LiAm(CO3)2 in C2/c by HSE06 hybrid DFT => calculated E_gap 3.38 eV
tetragonal Ba₃EuI₈ in I4/mmm, tetragonal by HSE06 hybrid DFT => calculated E_gap 3.46 eV
triclinic CdCON₂H₄Cl₂ in P1̄, triclinic by HSE06 hybrid DFT => calculated E_gap 5.26 eV
monoclinic Tl₃NdAc₂Te₆ in C2/m, monoclinic by HSE06 hybrid DFT (remark: 4f levels left out) => calculated E_gap 1.45 eV
NaUI4 in C2/m by HSE06 hybrid DFT => calculated E_gap 1.84 eV
monoclinic NiIr₂Zn in Cm, monoclinic by HSE06 hybrid DFT => calculated E_gap 0.00 eV
tetragonal ordered HgSe₀.₅S₀.₅ in I4̄2d, tetragonal by HSE06 hybrid DFT => calculated E_gap 0.07 eV
orthorhombic Sr₂Pt₈Ge in Amm2, orthorhombic by r2SCAN meta-GGA => calculated E_gap 0.00 eV
orthorhombic YNi₂Zn₁₀ in Fmmm, orthorhombic by r2SCAN meta-GGA => calculated E_gap 0.00 eV
tetragonal CaIrZnSi₂ in I4̄m2, tetragonal by r2SCAN meta-GGA => calculated E_gap 0.00 eV
trigonal La₃Te₂S in P3̄m1, trigonal by r2SCAN+rVV10 => calculated E_gap 0.00 eV
orpiment (diarsenic trisulfide) in P2₁/c, monoclinic by HSE06 hybrid DFT => calculated E_gap 2.72 eV; vs lab value: band gap 2.5 eV (monoclinic)
jarosite (KFe₃(SO₄)₂(OH)₆) by HSE06 hybrid DFT => calculated E_gap 3.26 eV
tetragonal LaFeNiSi₂ in I4̄m2, tetragonal by r2SCAN meta-GGA => calculated E_gap 0.00 eV
cubic Fe₂HfGe in Fm3̄m, cubic by HSE06 hybrid DFT => calculated E_gap 0.74 eV
cotunnite (PbCl2) in Pnma by HSE06 hybrid DFT => calculated E_gap 4.81 eV; vs lab value: band gap 4.86 eV (probably a direct gap, at an unstated temperature, from optical spectra, on microcrystals embedded in NaCl)
Pd8Bi4S in Pmm2 by r2SCAN meta-GGA => calculated E_gap 0.00 eV
monoclinic CuNpSe₂ in P2₁/c, monoclinic by HSE06 hybrid DFT => calculated E_gap 1.28 eV
rhombohedral Sc₈P₃NS₄ in R3̄m, rhombohedral by r2SCAN meta-GGA => calculated E_gap 0.00 eV
rhombohedral K₄CaPu₃O₈ in R3̄m, rhombohedral by HSE06 hybrid DFT => calculated E_gap 0.00 eV
tetragonal Cu₂GaBS₄ in I4̄, tetragonal by HSE06 hybrid DFT => calculated E_gap 3.08 eV
rhombohedral Ce₈Re₁₃B₁₂ in R3̄m, rhombohedral by r2SCAN meta-GGA => calculated E_gap 0.00 eV
monoclinic ScRh₃Sb₂ in C2/m, monoclinic by r2SCAN meta-GGA => calculated E_gap 0.00 eV
monoclinic NaLi₂Nb₃N₆ in C2/m, monoclinic by HSE06 hybrid DFT => calculated E_gap 1.87 eV